tetragonal O12Pb2Th5 in #139
functional: rev-vdW-DF2
computed bandgap energy: 2.5 eV

Pd2Sb2S5 in P-3m1
functional: r²SCAN
net magnetic moment μ: 0.0 μB/atom

antifluorite K2PtCl6 in Fm-3m
functional: r²SCAN
V/N: 26 Å³ per atom
measured: volume = 24.95 Å³/atom (8 K, diffraction)

K4HI3 in R3m
functional: r²SCAN
E_form: -1.3 eV atom⁻¹